| compound | space group | case | functional | remark | calculated VBM–CBM gap [eV] | experiment |
|---|---|---|---|---|---|---|
| Al2BP3 | P3m1 | at 4.5 GPa | rSCAN | - | 1.20 | - |
| InGaPSb | P3m1 | - | r2SCAN+SOC | - | 0.00 | - |
| ScInGaAl3P6 | P3, no. 143 | - | r2SCANh | - | 2.60 | - |
| CuGaSiO4 | Imma, no. 74 | - | LAK | - | 0.00 | - |
| PdSe2 | Pa-3 | +2.25% biaxial strain in the (001) plane, other dimensions held | DFT (PBEsol) | - | 0.00 | unstrained PdSe2 (Pbca): band gap 0.4 eV (powder, resistivity) |
| MoWOF8 | Cm, no. 8 | - | HSE06 hybrid DFT | doubtful: the cells may be in different spin or electronic states, so their differences needn't come from the stated change | 2.09 | - |
| CaPt2Zn3 | P6/mmm, no. 191 | - | r2SCAN+D3(BJ) | - | 0.00 | - |
| Ga3BP4 | P-4m2, no. 115 | - | EV93 | - | 0.92 | - |
| LiSi2P3 | Imm2, no. 44 | - | r2SCAN meta-GGA | - | 0.36 | - |
| Pb5SnSe6 | P-3m1, no. 164 | - | DD-r2SCANH | - | 0.62 | - |
| ordered Hg0.25Zn0.75Te | Amm2, no. 38 | - | HSE06 hybrid DFT | - | 1.36 | - |
| AlB3N4 | P-43m, no. 215 | uniaxially strained by -3% along [111] | HSE06 hybrid DFT | - | 4.81 | - |
| ScGaAl2O6 | R3m | - | GW (G0W0@r2SCAN) | - | 5.49 | - |
| ordered AlP0.75As0.25 | I-42m, no. 121 | - | WC | - | 1.34 | - |
| La6As2PSb3 | C2/m, no. 12 | - | HSE06 hybrid DFT | - | 0.00 | - |
| ZrGe2O6 | P-31m, no. 162 | shear strain of +2.25% between the [11-20] and [0001] directions | mTASK | - | 5.14 | - |
| Mg3BN3 | P4/mmm | -3% biaxial strain in the (001) plane, other dimensions held | AK13 | - | 1.63 | - |
| ZrTi2Ag | P4/mmm, no. 123 | - | DFT-LDA | - | 0.00 | - |
| CsBaCO3F | P-6m2, no. 187 | - | HSE06 hybrid DFT | doubtful: two programs disagree under PBEsol | 5.87 | - |
| BaC2 | C2/m, no. 12 | with the lattice vectors of CaC2 | HSE06 hybrid DFT | doubtful: a control may not isolate what it is meant to, or may not be quite as described | 2.36 | - |
| Ir5In | P-62m, no. 189 | - | LDA (VWN) | - | 0.00 | - |
| ordered Rb0.5Li0.5Br | P4/nmm, no. 129 | - | DD-RSH-CAM | - | 6.91 | - |
| ScTaO4 | I41md, no. 109 | with the lattice vectors of GaTaO4 | MN12-SX | - | 5.25 | - |
| zinc-blende SiGe | F-43m | +2% biaxial strain in the (110) plane, other dimensions held | SOGGA11-X | - | 2.68 | Si0.5Ge0.5 (alloy, amorphous): optical gap 1.45 eV (film, hydrogenated a-Si,Ge:H, about 50 at.% Ge, glow discharge, Tauc plot) |